Simulation summary

With MACE-MPA-0 (machine-learned potential), we obtain for Ag2BeSiTe4 (I-42m, #121) an average volume per atom of 28.9 Å^3/atom.

With PBEsol, we obtain for CO2 (P2_1/c, #14) a hole effective mass (harmonic mean over directions) of 1.735 m0.

With rev-vdW-DF2, we obtain for NbWPt6 (P4/mmm) a calculated band gap E_g of 0.00 eV.

With HSE06, we obtain for MnNaKH6 (F-43m, #216) a calculated band gap E_g of 4.06 eV.

With PBEsol, we obtain for MoTa (Fd-3m, #227) a calculated band gap E_g of 0.00 eV.

With HSEsol, we obtain for Hf2S3Se (Fmm2) (at 12 GPa) a calculated band gap E_g of 0.00 eV.

With PET-OMat-S (machine-learned potential), we obtain for Ti2Nb3Cu5 (P4/mmm) a bulk modulus B_0 of 137 GPa.

With PBEsol, we obtain for Fe2Sr2NaN3 (C2/c, #15) (-1.5% uniaxial strain along [100]) an average volume per atom of 15.5 Å^3/atom.

Calculations on Ag2MgGeSe4 (P1, #1) with HSE06 yield a calculated band gap E_g of 1.12 eV.

Calculations on φ-AgIn2 (I4/mcm) (+1.5% uniaxial strain along [110]) with PBEsol yield a calculated band gap E_g of 0.00 eV. As measured, unstrained AgIn2 (C16, I4/mcm) has a band gap of 0 eV (a metal, no gap).

Calculations on TlInCl6 (R-3, #148) with SOGGA11 yield an electron band mass of 0.69 m0.

Calculations on Zn4Li10O9 (P4_2/nmc, #137) (+1% biaxial strain in the (001) plane) with PET-OMat-S (machine-learned potential) yield an average volume per atom of 9.9 Å^3/atom.

Calculations on GaNaCl3Br (Cc, #9) with HSE06+BSE yield a lowest direct exciton binding energy of 1.505 eV and a refractive index at 589 nm including excitonic effects of 1.835.

With r2SCAN, we obtain for Cr2B3 (Cmcm, #63) an average volume per atom of 7.7 Å^3/atom. Experiment gives Cr2B3 (Cmcm) a volume of 8.10 Å³/atom (diffraction).

Calculations on Ta3ZrSi3Ge (Pm, #6) with HSE06 yield a N(E) within ~0.2 eV of E_F of 0.379 states/eV per atom.

With MACE-MPA-0 (machine-learned potential), we obtain for CuPd2Cr (Fmmm, #69) a VRH shear modulus G of 63.22 GPa, an E_Hill of 164.8 GPa, an ω_max(Γ) of the simulation cell of 210.3 cm-1, a ν_H of 0.304, an isotropic aggregate V_P of 4.868 km s⁻¹ and an aggregate shear-wave velocity V_S of 2.585 km s⁻¹.

With HSE06, we obtain for Ir4Zn3Si (I4/mmm) a calculated band gap E_g of 0.00 eV.

With r2SCAN, we obtain for AlTlCs2Cl6 (Fm-3m, #225) a bulk modulus B_0 of 23 GPa.

Calculations on PbS (P63mc) (+1% biaxial strain in the (0001) plane) with r2SCAN+rVV10 yield a hole effective mass (harmonic mean over directions) of 0.433 m0, an elastic strain energy of 0.958 meV per atom and an average in-plane normal stress (+ tensile, − compressive) of 0.528 GPa. In the lab, unstrained PbS (halite, Fm-3m) shows a hole mass of 0.1 m_e (density-of-states).

With TASK, we obtain for Li2MnSiTe4 (I-42m, #121) a net magnetic moment μ of 0.62 μ_B/atom.

With r2SCAN, we obtain for Mo2Cr4Ti (R-3m, #166) a heat of formation of 0.16 eV per atom.

Calculations on AlGaRh2Hf2 (P-6m2, #187) with PBEsol yield a N(E) within ~0.2 eV of E_F of 0.646 states/eV per atom, a VRH shear modulus G of 49.59 GPa, an E_Hill of 134.8 GPa, a C11 of 294.1 GPa, a C12 of 147.6 GPa and a C13 of 119.6 GPa.

With r2SCAN+D3(BJ), we obtain for fcc Ar (Fm-3m, #225) (+1.6% biaxial strain in the (111) plane, other dimensions held) (remark: doubtful) a hole effective mass (harmonic mean over directions) of 2.967 m0.

With GW (G0W0@PBE), we obtain for Zn3MgSTe3 (Amm2, #38) (+2% uniaxial strain along [100], other dimensions held) a calculated band gap E_g of 1.33 eV.

Calculations on Au2RbAs (Cmcm, #63) with PET-MAD-S 1.6+D3(BJ) (machine-learned potential) (remark: without LO-TO splitting) yield an ω_max(Γ) of 276 cm-1.

Calculations on Ti6Co5Ni (Immm) with r2SCAN+rVV10 yield a net magnetic moment μ of 0.27 μ_B/atom.

With HSE06, we obtain for PbSi3 (Pmmn, #59) (remark: doubtful) a calculated smallest direct gap of 0.747 eV.

With TPSS, we obtain for SnZrMg2O6 (R3, #146) an electron band mass of 0.45 m0.

Calculations on Ba4AsTe2I (I4/mmm, #139) with r2SCAN yield a calculated smallest direct gap of 1.124 eV.

With r2SCAN+D3(BJ), we obtain for CH2ClI (Pna2_1, #33) (-1% biaxial strain in the (001) plane) a longest Cl bond length in the first coordination shell of 1.770 Å.

With PBEsol, we obtain for Al6Ag2NiMo (Amm2, #38) (at 9 GPa) a calculated band gap E_g of 0.00 eV.

Calculations on NiCo3Nb4 (Amm2, #38) with HSE12s yield a N(E) within ~0.2 eV of E_F of 0.726 states/eV per atom.